TaRuIrCo (space group Pmmm, orthorhombic) by DFT-HSE06 (remark: doubtful: it includes the strain energy of another functional's geometry) -> formation energy from the elements -0.32 eV per atom
NaH4WNS4 (space group I-4, tetragonal) by PET-MAD-S 1.6+D3(BJ) (machine-learned potential) -> mean atomic volume 18.3 Å³/atom
In3SbP2As2 (space group Amm2, orthorhombic) by DFT-HSE06 -> electronic density of states near the Fermi level (within about 0.2 eV) 0.173 states/eV per atom
Mg2SeTe (space group R3m) by DFT-r2SCAN -> min. optical phonon freq. at Γ (imag. as negative) 50.13 cm^-1
ZrSn2S3Se3 (space group P3m1, trigonal) by HSE06+D3(BJ) -> calculated band gap 0.71 eV
Cs3TeO4F (space group P-43m, cubic) by r2SCAN+D4 -> effective mass of electrons 0.71 m_0
Ba2SiO4 (barium orthosilicate) (space group Fddd, orthorhombic) by r2SCAN+D3(BJ)-ATM -> formation energy from the elements -3.21 eV per atom; vs measured: Ba2SiO4 (Pnma): formation enthalpy = -2287.8 kJ/mol, or -3.3874 eV/atom (298 K)
Na4AuIBrCl (space group P2/m, monoclinic), +1.6% axial strain along [001] at fixed cross-section by DFT-PBEsol -> strain energy per atom 0.739 meV per atom, axial stress under uniaxial loading (tensile positive) 0.546 GPa
ottemannite (tin sesquisulfide) (space group Pnma, orthorhombic), +0.5% uniaxial strain parallel to [010] by PBEsol0 -> mean atomic volume 23.3 Å³/atom; vs measured: unstrained Sn2S3 (Pnma): volume = 23.34 Å³/atom (diffraction)
L12 Pt3Ni (space group Pm-3m), +6.75% shear strain between [110] and [001] by vdW-DF-C09 -> electronic density of states near the Fermi level (within about 0.2 eV) 1.565 states/eV per atom, average band velocity magnitude at EF 2.934 10⁵ m/s, spin polarization near EF -41.98 %, maximum site-projected spin moment 0.692 Bohr magnetons, shear stress σs 8.343 GPa
Co7Ga (space group Fm-3m) by DFT-HSE06 -> electronic density of states near the Fermi level (within about 0.2 eV) 0.404 states/eV per atom, spin polarization near EF -40.75 %, maximum site-projected spin moment 1.881 Bohr magnetons
In2STe2 (space group Cm, monoclinic) by DFT-r2SCAN -> lattice parameter along the a axis 7.484 Å, unit-cell edge length b 12.79 Å, cell parameter along the c axis 4.393 Å, ρ 5.042 g/cc, average nearest-neighbor distance 2.582 Å, mean bond length at the Te site for 3-fold coordination 2.842 Å
Nb3TiC2Sn2 (space group P3m1, trigonal) by DFT-PBEsol -> isotropic shear modulus μ (Hill approximation) 78.92 GPa, Hill-averaged Young's modulus 202.7 GPa, single-crystal elastic constant C11 236.2 GPa, single-crystal elastic constant C12 70.73 GPa, single-crystal elastic constant C13 142.1 GPa, single-crystal elastic constant C33 259.5 GPa
CsMg4Sb3 (space group P4/mmm, tetragonal), P = 2 GPa by DFT-r2SCAN -> min. optical phonon freq. at Γ (imag. as negative) 53.04 cm^-1
TiPd5Si4 (space group P4/mmm, tetragonal) by MACE-MPA-0 (machine-learned potential) -> min. optical phonon freq. at Γ (imag. as negative) 34.44 cm^-1
Ir2Si3 (space group P-3m1, trigonal) by DFT (LDA) -> mean atomic volume 14.4 Å³/atom
BeAlGaTe3Se (space group P1, triclinic) by DFT-r2SCAN -> formation energy from the elements -0.56 eV per atom
V3B2 (space group P4/mbm) by DFT-HSE06 -> electronic density of states near the Fermi level (within about 0.2 eV) 0.239 states/eV per atom
Ga4PAs2Sb (space group I-4, tetragonal) by r2SCAN+rVV10 -> mean atomic volume 23.2 Å³/atom
ZrPdAg2 (space group I4/mmm, tetragonal) by DFT-PBEsol -> single-crystal elastic constant C13 121.7 GPa, single-crystal elastic constant C33 189.3 GPa, single-crystal elastic constant C44 75.22 GPa, ħω_p (directional average) 3.884 eV, bare in-plane plasma frequency ωp,ab 4.474 eV, ħω_p,c 2.282 eV
CsCu2VS4 (space group Ama2, orthorhombic) by optB88-vdW (remark: doubtful: it includes the strain energy of another functional's geometry) -> formation energy from the elements -1.02 eV per atom
BaCaS2 (space group R-3m, rhombohedral), ε_biax = +0.8% in the (0001) plane by DFT-PBEsol -> mean atomic volume 27.1 Å³/atom
magnesium metagermanate ilmenite, +3% biaxial strain parallel to (10-10), zero out-of-plane strain by DFT-HSE06 (remark: without LO-TO splitting) -> highest Γ-point phonon frequency 685 cm^-1; vs measured: unstrained MgGeO3 (R-3): highest zone-centre phonon = 719 cm⁻¹ (powder, 293 K, Raman spectroscopy)
BiAlPAs (space group Cc, monoclinic) by DFT (LDA) (remark: without LO-TO splitting) -> highest Γ-point phonon frequency 413 cm^-1